compound & symmetry & case & theory & remark & result & experimental value \\
\hline
Si6CSnGe4 & Cm & - & r2SCAN & - & theoretical E$_{g}$ 0.00 eV & - \\
monoclinic Zr$_{3}$S$_{4}$Se$_{2}$ & C2/m & - & LDA & doubtful: the gap is so narrow that the bands may be inverted & CBM effective mass 0.45 m0 & - \\
α-stannous selenide & Pnma & two-dimensional (2D) nanosheet, 1 monolayer & LAK & - & electron affinity χ 2.96 eV & SnSe (orthorhombic (GeS-type, Pnma)): electron affinity = 4.03 eV ((100) face, photoemission plus optical absorption) \\
trigonal Au$_{3}$AgIn & P3m1 & (11$\bar{2}$0)-oriented surface, film thickness 9.2 Å & PBEsol & - & work function φ 4.73 eV & - \\
monoclinic Hf$_{3}$NbN$_{4}$ & C2/m & point defect $\mathrm{Na_{Hf}}$ (site 2 of 2), Na doping level: 16.7% & PBEsol & - & electronic DOS in a window of about ±0.4 eV centered on the Fermi energy 0.216 states/eV per atom & - \\
orthorhombic YRe$_{2}$GeC & Cmcm & - & rev-vdW-DF2 & - & atomic volume 16.1 Å^3/atom & - \\
hcp cobalt metal & - & - & PBEsol & - & lattice parameter a 2.455 Å; c 3.961 Å & a = 2.5, c = 4.1 Å (hcp, 298 K) \\
tetragonal Ti$_{3}$CN$_{2}$ & I4/mmm & - & LDA & doubtful: it includes the strain energy of another functional's geometry & formation energy from the elements -1.78 eV/atom & - \\
NiCO3 & R-3c & Co substituting for Ni, 1 in 8 & PBE & - & theoretical largest E$_{g}$ near the Fermi energy 0.664 eV & - \\
Sn3SeTe2 & P-3m1 & As substituting for Se, 1 in 4 & r2SCAN & - & substitution energy E$_{sub}$ 0.71 eV & - \\
monoclinic HfZrSe$_{2}$Te$_{2}$ & P2/m & point defect $\mathrm{V_{Te}}^{×}$, periodic cell with 24 atoms & PBEsol & - & mean radial shift ⟨Δr⟩ of the defect's first neighbours (negative if inward) 0.325 Å; maximum change in position of a host atom 0.350 Å & - \\
cubic Cu$_{4}$OS & P$\bar{4}$3m & - & SevenNet-0 (machine-learned potential) & - & formation energy from the elements -0.22 eV/atom & - \\